r²SCAN+U gives Ba₈Ca₈CrMo₇F₅₆ in No. 1 (anion: F) an energy of hydrolysis to HF of 0.29 eV per H₂O.
r2SCAN meta-GGA gives the (10-12) surface of Zr5Sb3N in P63/mcm a work function of 3.58 eV.
r2SCAN meta-GGA gives the (110) surface of Mg2Si in Fm-3m a surface energy of 0.86 J/m².
r2SCAN meta-GGA gives the (01-18) ordered Mg₁.₅Cd₁.₅Rh surface in No. 160 a surface energy of 0.98 J/m².
r2SCAN meta-GGA gives Ta₁₁NbN₁₂ in No. 155 a density of 14.46 g/cm³, an energy above competing phases of 21 meV/atom, a cohesive energy of 7.65 eV/atom and a states at Fermi level of 0.03 per eV per atom.
r²SCAN, against HSE06's band edges gives a Pb interstitial in PZT 75/25 in No. 107 a defect's donor level, below the conduction-band bottom of 0.26 eV and a defect's deepest level, from the nearer band edge of 1.37 eV.
r2SCAN meta-GGA predicts that rock-salt calcium sulphide has a volume of 23.1 Å³ per atom. Experiment gives CaS (Fm-3m) a volume of 23.03 Å³/atom (diffraction).
r2SCAN meta-GGA predicts that LiGeTaO5 in P21/c (remark: with most of the surface rearranged) has a mean surface energy of the equilibrium shape of 1.19 J/m², a share of the equilibrium shape on its main form of face of 27 %, a flatness of the equilibrium shape of 1.16, an elongation of the equilibrium shape of 1, a sphericity of the equilibrium shape of 0.94 and a formation energy of a 5 nm particle of -2.399 eV per atom.
r2SCAN meta-GGA predicts that V₅C₄ in No. 12 has a density of 5.72 g/cm³, an energy above competing phases of 35 meV/atom, a cohesive energy of 6.59 eV/atom and a states at Fermi level of 0.41 per eV per atom.
G0W0@r²SCAN predicts that CaPbTe2 in R-3m (against: Si) has a computed band gap by G0W0 of 2.36 eV.
HSE06+D3 predicts that tin monoselenide in No. 62 has a formation energy of -0.51 eV per atom. Experimentally, SnSe (Pnma) has a formation enthalpy of -21.7 kcal/mol (298 K, hot-zone calorimetry).
the study of doping limits (r²SCAN, against HSE06's band edges) gives CaSn₂O₅ in No. 63 a n-type doping limit below the conduction-band bottom of -1.08 eV and a p-type doping limit above the valence-band top of 1.95 eV.
r2SCAN meta-GGA gives In3AlO6 in R-3 a depth of the self-trapped hole's level of 1.07 eV and a hole self-trapping energy of 0.364 eV.
r2SCAN meta-GGA predicts that the (010) ZnIn₂GeN₄ surface in No. 31 has an ionization energy of 5.22 eV.
r2SCAN meta-GGA predicts that the (101) SrNi₄Zn₈ surface in No. 139 (no spin) has a surface energy of 1.25 J/m².
r2SCAN meta-GGA gives the (11-24) YCuGe surface in No. 194 a surface energy of 1.38 J/m².